Calculated properties

We ran HISS+SOC on hexagonal BaMgOPo (P63mc, no. 186) and found that its atomic volume is 28.3 A^3/atom.

We ran AM05 on orthorhombic CdGa6W3Zn2 (Fmmm, no. 69) and found that its mean density of states in a window of roughly ±0.4 eV centred on EF is 0.190 states/eV per atom.

When rhombohedral H3LiMg (R3c, no. 161) is calculated with r2SCAN, the E_f is -0.34 eV per atom.

We ran optB86b-vdW on FeMn4 (I4/m) (at 12 GPa) and found that its magnetic moment per atom is 0.00 μB/atom.

When rhombohedral Mg3O5Zn2 (R-3m, no. 166) (at 4 GPa) is calculated with GW (G0W0@r2SCAN), the calculated electronic band gap is 5.51 eV.

When Ru2AlGe (P4/mmm) is calculated with LDA (remark: doubtful: the cell and its end members may not have kept one structure), the E_mix (ref. RuAl and RuGe, both Pm-3m) is -36.51 meV per atom.

We ran HSEsol on cubic Ag2AuIn (F-43m, no. 216) and found that its mean density of states in a window of roughly ±0.2 eV centred on EF is 0.230 states/eV per atom.

When monoclinic CSi (C2/m, no. 12) (-2.4% uniaxial strain along [100]) is calculated with GFN1-xTB (tight binding), the atomic volume is 11.4 A^3/atom. In experiments on unstrained CSi (R3m), the volume is 10.33 Å³/atom (diffraction).

When tetragonal Pd4Ti (I4/m, no. 87) (on the lattice of TiCu4) is calculated with mBEEF, the calculated electronic band gap is 0.00 eV.

We ran SevenNet-0 (machine-learned potential) on tetragonal GaO2TeY (P4mm, no. 99) and found that its shear modulus (VRH average) is 22.25 GPa, its Hill-averaged Young's modulus is 60.20 GPa, its second-order elastic constant C11 is 101.6 GPa, its second-order elastic constant C12 is 71.74 GPa, its second-order elastic constant C13 is 37.46 GPa and its second-order elastic constant C33 is 119.0 GPa.

We ran r2SCAN on In3GaTe6 (R3) and found that its atomic volume is 31.5 A^3/atom.

We ran LDA on tetragonal Al5NbRuTi (P4/mmm, no. 123) and found that its mean density of states in a window of roughly ±0.2 eV centred on EF is 0.692 states/eV per atom.

We ran r2SCAN on tetragonal BiKO6Zr2 (P4mm, no. 99) and found that its crystal density is 5.980 g/cm3, its average nearest-neighbor distance is 2.146 Å, its lattice parameter a is 5.899 Å, its c-axis lattice parameter is 4.201 Å and its mean bond length between the Zr site and its 5 nearest neighbours is 2.079 Å.

When trigonal NbSSe3W (P3m1, no. 156) (+0.8% biaxial strain in the (0001) plane) is calculated with GFN1-xTB (tight binding) (remark: doubtful: it relaxed to a cell whose proportions differ from the given one's by over 8%), the mean density of states in a window of roughly ±0.2 eV centred on EF is 0.813 states/eV per atom, the strain energy per atom is 1.178 meV per atom and the mean in-plane stress (negative in compression) is 1.301 GPa.

We ran PET-OMat-S (machine-learned potential) on tetragonal AuKTe2 (P4/mbm, no. 127) (remark: without LO-TO splitting) and found that its highest-frequency Γ mode without LO–TO splitting is 172 cm-1.

We ran HSE06 on trigonal K3MoNaO8W (P3m1, no. 156) (+0.5% uniaxial strain along [11-20]) (remark: without LO-TO splitting) and found that its highest-frequency Γ mode without LO–TO splitting is 978 cm-1.

We ran r2SCAN on wurtzite OZn (P63mc, no. 186) (+6.75% shear strain between [0001] and [1-100]) and found that its strain energy per atom is 6.472 meV per atom and its τ is 2.534 GPa.

We ran PBEsol on hexagonal CuLaSi (P63/mmc, no. 194) and found that its atomic volume is 20.7 A^3/atom. As measured, it has a volume of 21.41 Å³/atom (diffraction).

We ran SevenNet-0 (machine-learned potential) on monoclinic Br2Cl2CsOTa (C2, no. 5) and found that its E_f is -1.85 eV per atom.

We ran PET-OMat-S (machine-learned potential) on rhombohedral BaCuIrNi (R3m, no. 160) (+1.6% biaxial strain in the (0001) plane, other dimensions held) and found that its strain energy per atom is 8.592 meV per atom and its mean in-plane stress (negative in compression) is 3.934 GPa.

When rhombohedral CdCl6CsRbSn (R3, no. 146) is calculated with r2SCAN, the average ε∞ is 3.519 and the directionally averaged long-wavelength refractive index is 1.876.

We ran PET-OMat-S (machine-learned potential) on monoclinic C6GeSi3 (Cm, no. 8) (at 10 GPa) (remark: without LO-TO splitting) and found that its highest-frequency Γ mode without LO–TO splitting is 1072 cm-1.

We ran revPBE0 on orthorhombic CNRb (Pmmn, no. 59) (on the lattice of KCN) and found that its calculated Eg^dir is 7.903 eV.

When Mg3CdTe4 (P-4m2) is calculated with HSE06, the calculated Eg^dir is 2.712 eV. Experimentally, Mg3CdTe4 (alloy, F-43m) has a band gap of 2.8 eV (film).